Computed values

crystal	symmetry	case	functional	remark	result	measured
stannite-type silver zinc tin sulfide	-	-	PET-OMAD-S+D3(BJ) (machine-learned potential)	-	E_f -0.42 eV/atom	-
tetragonal VTiSi	I4/mmm	-	r2SCAN+SOC	-	V/N 14.3 Å^3/atom	-
trigonal MgTlO6Cl	P312	-	MACE-MPA-0 (machine-learned potential)	-	E_f -0.46 eV/atom	-
tetragonal Cu2Ni2AsP	P4mm	-	PBEsol	-	near-Fermi-level density of states (DOS, window half-width ≈ 0.2 eV) 0.647 states/eV per atom; single-crystal elastic constant C11 210.1 GPa; single-crystal elastic constant C12 105.5 GPa; single-crystal elastic constant C13 127.7 GPa; single-crystal elastic constant C33 286.7 GPa; single-crystal elastic constant C44 -2.53 GPa	-
orthorhombic Fe2SnPb	Imm2	-	SevenNet-l3i5 (machine-learned potential)	-	bulk modulus 84 GPa	-
LuScTi4Co6	I4/mmm	at 7.5 GPa	MACE-MPA-0 (machine-learned potential)	-	V/N 13.5 Å^3/atom	-
Ba4AsP	P4/mmm	-	GAM	-	V/N 41.2 Å^3/atom	-
rhombohedral SnGe2C	R3m	at 6 GPa	HSE06	-	V/N 18.2 Å^3/atom	-
tetragonal SrAg2S2	I41/amd	+2% uniaxial strain along [110], other dimensions held	M08-SO	-	calculated direct gap E_g,dir 4.833 eV	-
L21 Co2MnGa	-	+2% biaxial strain in the (111) plane	WC	-	near-Fermi-level density of states (DOS, window half-width ≈ 0.2 eV) 0.626 states/eV per atom; average v_F 1.861 10⁵ m/s; degree of spin polarisation around E_F 66.91 %; largest local spin magnetic moment μ_spin 2.679 μ_B	unstrained Co2MnGa (L21, Fm-3m): ordered moment 3 μB (for Mn)
trigonal Al2BP2As	P3m1	-	PBEsol	-	lowest optical-branch frequency at the BZ center (negative for an imaginary mode) 86.30 cm-1	-
monoclinic TiTaNb2W4	C2/m	-	PET-OMat-S (machine-learned potential)	-	bulk modulus 219 GPa	-
tetragonal PdAu2In	P4/mmm	-	r2SCAN	-	E_f -0.31 eV/atom	-
cubic HfTaNbIr	F-43m	-	r2SCAN	-	near-Fermi-level density of states (DOS, window half-width ≈ 0.2 eV) 0.834 states/eV per atom; average v_F 3.396 10⁵ m/s	-
monoclinic Mg3Zn2STe4	Cm	on the lattice of Cd3Zn2STe4	PET-MAD-S 1.6 (machine-learned potential)	without LO-TO splitting	ω_max(Γ) 304 cm-1	-
rhombohedral Ti2HfMo2	R-3m	-	MS0	doubtful: it includes the strain energy of another functional's geometry	E_f -0.10 eV/atom	-
monoclinic AgHg2InSeS3	Cm	-	HSE06	-	calculated energy band gap 0.79 eV	-
tetragonal Ga4Sn2TeS	I-4	-	HSEsol+SOC	-	calculated energy band gap 0.59 eV	-
tetragonal ordered Ga0.2Al0.8N	I4/m	at 4 GPa	HSE06	-	calculated direct gap E_g,dir 5.389 eV	-
zincblende aluminum arsenide	F-43m	-2% biaxial strain in the (111) plane	PBEsol+D4	-	calculated direct gap E_g,dir 2.103 eV	unstrained AlAs (zincblende, F-43m): smallest direct gap 3.14 eV (300 K, transmission)
tetragonal ordered Ta0.2Nb0.8	I4/mmm	-	PET-OMAD-S (machine-learned potential)	-	single-crystal elastic constant C44 16.31 GPa; ν_VRH 0.433; longitudinal wave velocity of the polycrystalline aggregate 4.164 km/s; transverse sound velocity v_t of the polycrystalline aggregate 1.432 km/s; Debye temperature (elastic) 186.5 K	Ta0.2Nb0.8 (alloy, Im-3m): Debye temperature 257 K (calorimetric, low-temperature specific heat)
tetragonal CaAg2S4	I41/a	-	PBEsol	-	bulk modulus 56 GPa	-
VWPt6	P-6m2	-	PBEsol	-	lowest optical-branch frequency at the BZ center (negative for an imaginary mode) 65.98 cm-1; ρ_ph(300 K) in the ab plane 16.74 μΩ·cm; phonon-limited electrical resistivity ρ_c at 300 K 43.69 μΩ·cm; λ_ep 0.196; electronic mean free path ℓ at 300 K 9.106 nm	-
monoclinic Ca5As8	C2/m	-	r2SCAN	-	V/N 25.5 Å^3/atom	-
cubic LiHfPdGa	F-43m	-	r2SCAN	-	conduction-band effective mass 1.08 m_0	-
orthorhombic Sc2GaN3	Pmmn	on the lattice of Sc2AlN3	HSE06	-	calculated energy band gap 1.78 eV	-
TiMo2Si2C5	R3m	+1% biaxial strain in the (0001) plane	PET-OMAD-S (machine-learned potential)	without LO-TO splitting	ω_max(Γ) 782 cm-1	-
tetragonal WNi3Cd2	P4/mmm	-	SevenNet-0 (machine-learned potential)	-	G_VRH 39.61 GPa; isotropic Young's modulus in the Voigt–Reuss–Hill (VRH) scheme 108.6 GPa; single-crystal elastic constant C11 198.2 GPa; single-crystal elastic constant C12 112.7 GPa; single-crystal elastic constant C13 121.4 GPa; single-crystal elastic constant C33 160.9 GPa	-
orthorhombic PbTi2O5	Pmmn	-	PBEsol	doubtful	conduction-band effective mass 1.39 m_0	-
tetragonal BeZnGe2N4	I-4	-	r2SCAN	-	hole effective mass (harmonic mean over directions) 0.525 m_0	-
VMoF6	R-3	+2.25% uniaxial strain along [11-20]	PBEsol+SOC	-	largest local spin magnetic moment μ_spin 2.403 μ_B; highest atom-resolved orbital moment m_L in absolute value 0.097 μ_B	-
orthorhombic GaBP2	Pmc21	-	MS1	-	hole effective mass (harmonic mean over directions) 0.330 m_0	-